Calculated properties

With r2SCAN+rVV10, we obtain for BrCl (Cmcm) a V/N of 28 Å^3/atom.

Calculations on K₃NbWO₇ (Cm) with r²SCAN yield a V/N of 14 Å^3/atom.

With r²SCAN, we obtain for TiGeO4 (Pmmm) a V/N of 10 Å^3/atom.

Calculations on HgAlS2 (C2) with r2SCAN+rVV10 yield a V/N of 24 Å^3/atom.

Measurements on Sr2Pd2Al (Fdd2) find a volume of 24.52 Å³/atom (293 K, diffraction). With r²SCAN, we obtain for Sr₂Pd₂Al (Fdd2) a V/N of 25 Å^3/atom.

Calculations on SrAcAlO₄ (Cmcm) with r²SCAN yield a V/N of 13 Å^3/atom.

Calculations on KBa₃Ge₄ (Imm2) with r²SCAN yield a V/N of 33 Å^3/atom.

Calculations on LiSc₂Al (Fm3̄m) with r²SCAN yield a V/N of 20 Å^3/atom.

Calculations on CuNbOCl4 (P1) with r2SCAN+rVV10 yield a V/N of 21 Å^3/atom.

With r²SCAN, we obtain for Nb₂VSnH (Ama2) a V/N of 14 Å^3/atom.

Calculations on SiPCl (Pmn2₁) with r2SCAN+rVV10 yield a V/N of 23 Å^3/atom.

Calculations on NaRhS₂ (R3m) with r²SCAN yield a V/N of 18 Å^3/atom.